{"formula": "rubidium lanthanum vanadium oxide RbLaV2O7", "sg": "Amm2, #38", "xc": "r²SCAN", "cell volume per atom [Å^3/atom]": 13.4}
{"formula": "Ti5Si2C4", "sg": "P-3m1", "case": "no spin", "xc": "r²SCAN", "cell volume per atom [Å^3/atom]": 11.5}
{"formula": "bismuth rhodium telluride BiRhTe", "sg": "Pc, #7", "xc": "r²SCAN+rVV10", "cell volume per atom [Å^3/atom]": 24.2}
{"formula": "sodium calcium tantalum oxide NaCa5TaO8", "sg": "Immm, #71", "xc": "r²SCAN", "cell volume per atom [Å^3/atom]": 14.2}
{"formula": "copper cadmium iodide CuCdI3", "sg": "P3m1, #156", "xc": "optB86b-vdW", "cell volume per atom [Å^3/atom]": 31.9}
{"formula": "La2GeI2", "sg": "P-3m1, #164", "xc": "vdW-DF-cx", "cell volume per atom [Å^3/atom]": 36.7, "experiment": "volume 37.29 Å³/atom (diffraction)"}
{"formula": "SrGa2B2O7", "sg": "Cmcm, #63", "xc": "r²SCAN", "cell volume per atom [Å^3/atom]": 11.7, "experiment": "volume 11.67 Å³/atom (diffraction)"}
{"formula": "Sm-Er-Rh-Ga compound SmErRh2Ga4", "sg": "Amm2, #38", "xc": "r²SCAN", "cell volume per atom [Å^3/atom]": 18.2}
{"formula": "ZrNi2", "sg": "Fd-3m", "xc": "r²SCAN", "cell volume per atom [Å^3/atom]": 13.8, "experiment": "volume 13.84 Å³/atom (diffraction)"}
{"formula": "magnesium chloride MgCl2", "sg": "P42/nmc, #137", "xc": "r²SCAN+rVV10", "cell volume per atom [Å^3/atom]": 25.6, "experiment": "MgCl2 (P-3m1): volume 22.68 Å³/atom (diffraction)"}
{"formula": "Ca2SnSe3", "sg": "Imm2", "xc": "r²SCAN", "cell volume per atom [Å^3/atom]": 26.8}
{"formula": "Ra-Au compound RaAu2", "sg": "P6/mmm, #191", "xc": "GGA-PBE", "cell volume per atom [Å^3/atom]": 30.8}
{"formula": "ZrNF", "sg": "P4/nmm, #129", "xc": "HSE06+D3", "cell volume per atom [Å^3/atom]": 13.3}
{"formula": "LiEuF3", "sg": "Pm-3m", "xc": "r²SCAN", "cell volume per atom [Å^3/atom]": 11.1}
{"formula": "potassium lanthanum fluoride KLaF4", "sg": "P4/mmm, #123", "xc": "r²SCAN", "cell volume per atom [Å^3/atom]": 17.1}
{"formula": "calcium beryllium fluoride CaBeF4", "sg": "I41/amd, #141", "xc": "r²SCAN+rVV10", "cell volume per atom [Å^3/atom]": 11.8}
{"formula": "Ba(OH)Br", "sg": "Pnma, #62", "xc": "r²SCAN+rVV10", "cell volume per atom [Å^3/atom]": 21.2}
{"formula": "Sr-Pt-Al compound SrPtAl2", "sg": "Cmcm, #63", "xc": "GGA-PBEsol", "cell volume per atom [Å^3/atom]": 21.7}
{"formula": "LaEu2O4Br", "sg": "R-3m, #166", "xc": "r²SCAN", "cell volume per atom [Å^3/atom]": 18.2}
{"formula": "MgAuIn", "sg": "P-62m", "xc": "r²SCAN", "cell volume per atom [Å^3/atom]": 20.1}
{"formula": "cesium thorium rhenium phosphide CsThRe4P4", "sg": "P4/mmm, #123", "xc": "GGA-PBE", "cell volume per atom [Å^3/atom]": 20.9}
{"formula": "La-Ru-Tl compound La2RuTl", "sg": "Pmmn, #59", "case": "non-spin-polarized", "xc": "r²SCAN+rVV10", "cell volume per atom [Å^3/atom]": 27.9}
{"formula": "titanium nickel arsenide TiNiAs", "sg": "F-43m, #216", "xc": "r²SCAN+rVV10", "cell volume per atom [Å^3/atom]": 14.7}
{"formula": "calcium nickel aluminum silicide CaNiAl4Si2", "sg": "P-3m1, #164", "xc": "r²SCAN", "cell volume per atom [Å^3/atom]": 18.8}
{"formula": "GdAl3(BO3)4", "sg": "C2", "xc": "r²SCAN", "cell volume per atom [Å^3/atom]": 9.1, "experiment": "volume 9.08 Å³/atom (diffraction)"}
{"formula": "inverse perovskite Sc3InN", "xc": "r²SCAN", "cell volume per atom [Å^3/atom]": 17.7, "experiment": "volume 17.60 Å³/atom (diffraction)"}
{"formula": "neodymium iridium boride NdIr3B2", "sg": "P6/mmm, #191", "xc": "r²SCAN", "cell volume per atom [Å^3/atom]": 13.7}
{"formula": "delafossite SmCuO2", "xc": "r²SCAN", "cell volume per atom [Å^3/atom]": 16.5, "experiment": "volume 16.51 Å³/atom (diffraction)"}
{"formula": "B6P", "sg": "R-3m, #166", "xc": "r²SCAN+rVV10", "cell volume per atom [Å^3/atom]": 8.7}
{"formula": "AcAgTe2", "sg": "P-421m", "xc": "r²SCAN+rVV10", "cell volume per atom [Å^3/atom]": 36.1}
{"formula": "KLiBi2O6", "sg": "R3", "xc": "HSE06+D3", "cell volume per atom [Å^3/atom]": 16.0}
{"formula": "Sr-Ni-Cu-Zn compound SrNi3CuZn", "sg": "P-6m2, #187", "xc": "r²SCAN", "cell volume per atom [Å^3/atom]": 14.9}